DFT results

SnSiO4 (#82) by MACE-MPA-0+D3(BJ) (machine-learned potential) → bulk modulus K 25 GPa
SiSn (F-43m) by GW (G0W0 from LDA) → theoretical E_gap 0.93 eV
SrAl2Si2 (P-3m1), at 2 GPa by TPSS → N(E) within ~0.2 eV of E_F 0.136 states/eV per atom
ScAlN2 (#156) by PET-MAD-S 1.6 (machine-learned potential) → cell volume per atom 12.4 Å³ per atom
HfSnS4 (#7) by r2SCAN → average electron effective mass 0.61 m_e
wurtzite BP, -3% [11-20] uniaxial strain by MACE-MPA-0 (machine-learned potential) → softest optical mode frequency at q = 0 (negative if unstable) 189.1 cm⁻¹
InAlPAs (#156) by PBE+D3(BJ) → theoretical lowest direct band-gap energy E_dir 0.689 eV
W3MoS4Se4 (#187) by rev-vdW-DF2 → theoretical lowest direct band-gap energy E_dir 0.964 eV
matlockite (PbFCl) (#129), -2.25% (001) biaxial strain by GW (G0W0 from LDA) → theoretical lowest direct band-gap energy E_dir 5.521 eV; vs expt.: unstrained PbFCl (P4/nmm): band gap = 5.2 eV (single crystal, reflection spectroscopy)
Ni4GeSi3 (#6), [001]–[100] shear strain: +1.2% by PBEsol → avg. NN distance r_NN 2.279 Å, distance from nickel to the closest atom in its first coordination shell 2.257 Å, longest Ni–X distance (X = first-shell neighbor) 2.739 Å
CrZn2Te3 (#44), at 3 GPa by SevenNet-0 (machine-learned potential) → cell volume per atom 28.1 Å³ per atom
Al4PAs3 (Pmm2), -1.6% biaxial strain in the (001) plane by PBEsol → cell volume per atom 22.0 Å³ per atom
HfPt3Se8, freestanding sheet, both in-plane lattice constants changed by +2.4% by optB86b-vdW → CBM depth below vacuum 4.85 eV
B2 RuNb by LDA → cell volume per atom 15.1 Å³ per atom; vs expt.: volume = 16.14 Å³/atom (diffraction)
KLaZr2O6 (I-42m) by PBE → formation energy from the elements -3.16 eV/atom
Si3GeN4SeO (P1), +1.5% biaxial strain in the (100) plane by PBE+D3(BJ) (remark: doubtful) → hole eff. mass (directional harmonic avg.) 3.127 m_e